As measured, Au2Sc (I4/mmm) has a = 3.508, c = 8.725 Å (MoSi2 type). We ran r²SCAN on Au2Sc [I4/mmm, tetragonal] and found that its unit cell dimension a is 3.543 Å and its cell length c is 8.766 Å.
When AgGdGe (P-62m) is measured, a = 7.165, c = 4.234 Å (diffraction). When AgGdGe [P-62m, hexagonal] is calculated with r2SCAN0, the unit cell dimension a is 7.194 Å and the cell length c is 4.244 Å.
When orthorhombic gadolinium ferrite is calculated with rVV10, the stiffness matrix element C33 is 256 GPa, the stiffness matrix element C44 is 76.6 GPa and the stiffness matrix element C66 is 99.0 GPa.
As measured, PbFe12O19 (P63/mmc) has a = 5.88, c = 23.02 Å (β, hexagonal). When M-type hexaferrite PbFe12O19 is calculated with r²SCAN, the unit cell dimension a is 5.863 Å and the cell length c is 22.983 Å.
As measured, In2Te3 (F-43m) has a formation enthalpy of -47 kcal/mol, or -0.408 eV/atom (298 K). When indium sesquitelluride [Imm2, orthorhombic] is calculated with r2SCAN0, the heat of formation is -0.54 eV atom⁻¹.
We ran HSE06+D3 on Pb7O7BBr3 [C2/c, monoclinic] and found that its calculated electronic band gap is 2.69 eV.
When NiLa3 [Pnma, orthorhombic] is calculated with MACE-MPA-0 (a learned potential that was trained on PBE), at its own relaxed structure and not DFT's, the atomic volume is 29.9 Å^3/atom.
We ran vdW-DF-cx on trimolybdenum heptaantimonide [Im-3m, cubic] and found that its atomic volume is 21.9 Å^3/atom.
We ran r2SCAN+D4 on cubic silver orthomolybdate (remark: the highest of several) and found that its νLO(Γ) is 866 1/cm.
Experimentally, PbCrO4 (P21/c) has a formation enthalpy of -930.9 kJ/mol (298.15 K). We ran vdW-DF-cx on PbCrO4 [P21/c] and found that its heat of formation is -1.74 eV atom⁻¹.
When Cu4O3 (I41/amd) is measured, the optical gap is 1.37 eV (the onset of strong absorption, above a weaker tail, at room temperature, by optical absorption, on a film). We ran LAK on paramelaconite (Cu4O3) and found that its calculated electronic band gap is 0.82 eV.
As measured, CuFeS2 (I-42d) has a longitudinal speed of sound of 4.72 km/s (tetragonal chalcopyrite, ceramic, 300 K, ultrasonic 5 MHz transducer), a transverse speed of sound of 2.536 km/s (tetragonal chalcopyrite, ceramic, 300 K, ultrasonic 5 MHz transducer) and a Debye temperature of 294 K (chalcopyrite). When CuFeS2 [I-42d] is calculated with GGA-PBE, the sound velocity, longitudinal is 5.00 km s⁻¹, the speed of sound (shear) is 2.34 km s⁻¹ and the Debye temperature is 298 K.
We ran B3LYP on aluminium trichloride [C2/m, monoclinic] (remark: it relaxed far from the starting structure) and found that its calculated electronic band gap is 7.17 eV.
Experiment gives IrAs3 (Im-3) a = 8.467 Å (skutterudite, 298 K). When skutterudite iridium triarsenide is calculated with rVV10, the unit cell dimension a is 8.687 Å.
We ran r2SCAN+D3 on Bi4Si3O12 [I-43d] and found that its high-frequency dielectric constant is 3.97.
Experimentally, FePt (P4/mmm) has a net moment of 1.7 μB/atom. When fct iron platinum is calculated with r2SCAN+D3, the magnetic moment is 1.77 Bohr magnetons per atom.
Experimentally, Yb2Ti2O7 (Fd-3m) has a volume of 11.48 Å³/atom (293 K, diffraction). We ran BEEF-vdW on pyrochlore ytterbium dititanate and found that its atomic volume is 12.0 Å^3/atom.
Measurements on KBr (Fm-3m) find a formation enthalpy of -392.1 kJ/mol (298 K, thermochemical tables). When rock-salt potassium bromide is calculated with SCAN, the heat of formation is -1.97 eV atom⁻¹.
We ran B3LYP on BaHgS2 [Pmc21] (on the r2SCAN+rVV10 structure) and found that its calculated electronic band gap is 2.29 eV.
In experiments on Pt2Ge (P-62m), a = 6.67, c = 3.52 Å (C22). When Fe2P-type Pt2Ge [P-62m, hexagonal] is calculated with rVV10, the unit cell dimension a is 6.907 Å and the cell length c is 3.578 Å.
When BaNd2CuO5 [P4/mbm] is calculated with HSE (remark: 4f levels left out), the calculated minimum vertical gap between the valence and conduction bands is 3.88 eV.
Measurements on CaMg(CO3)2 (R-3) find a C33 of 113 GPa (dolomite, 298 K) and a C44 of 39.8 GPa (ultrasonic). We ran r2SCAN+D3 on dolomite CaMg(CO3)2 [R-3] and found that its stiffness matrix element C33 is 119 GPa, its stiffness matrix element C44 is 43.8 GPa and its stiffness matrix element C66 is 72.1 GPa.
When AlLa [Cmcm, orthorhombic] is calculated with PBE0, the unit cell dimension a is 9.462 Å, the lattice parameter b is 7.791 Å and the cell length c is 5.765 Å.
When SrB6 (Pm-3m) is measured, a = 4.2 Å (CaB6 type (D21)). When SrB6 [Pm-3m] is calculated with B3LYP, the unit cell dimension a is 4.199 Å.
Experimentally, Cr2Ca3Si3O12 (Ia-3d) has a shear modulus of 92 GPa (uvarovite garnet), a C11 of 304 GPa (uvarovite, garnet, single crystal, 298 K) and a C12 of 91 GPa (uvarovite, garnet, single crystal, 298 K). We ran HSEsol on Cr2Ca3Si3O12 [Ia-3d, cubic] and found that its polycrystalline shear modulus G is 99.2 GPa, its isotropic Young's modulus is 249 GPa, its orientation-averaged Poisson's ratio is 0.254, its stiffness matrix element C11 is 324 GPa, its stiffness matrix element C12 is 91.1 GPa and its stiffness matrix element C13 is 91.1 GPa.
Experiment gives CsAuI3 (I4/mmm) a volume of 41.49 Å³/atom (297 K, diffraction). When tetragonal CsAuI3 perovskite [I4/mmm] is calculated with LAK, the atomic volume is 45.0 Å^3/atom.
We ran HSEsol on hexagonal perovskite Ta4Ba5O15 (remark: of the electrons alone, at long wavelengths) and found that its refractive index is 2.06 and its birefringence δ is 0.101.
Measurements on AgF (Fm-3m) find a formation enthalpy of -205 kJ/mol (at 298 K, from a thermochemical table). When B1 argentous fluoride is calculated with SCAN, the heat of formation is -1.11 eV atom⁻¹.
When scheelite-type lutetium lithium fluoride is calculated with r2SCAN+rVV10, the heat of formation is -4.05 eV atom⁻¹.
Experiment gives MgO (Fm-3m) a static permittivity of 9.65 (298 K, dielectric measurement). We ran r2SCANh on MgO [Fm-3m] and found that its static εr is 9.5.
When defect chalcopyrite ZnGa2S4 [I-4] (on the r2SCAN structure) is calculated with CAM-B3LYP, the calculated electronic band gap is 6.25 eV.
In experiments on LaGaO3 (Pnma), the band gap is 4.4 eV (orthorhombic perovskite). When orthorhombic lanthanum gallium oxide [Pnma, orthorhombic] (single point on the r2SCAN geometry) is calculated with G0W0 from PBE, the calculated electronic band gap is 5.44 eV.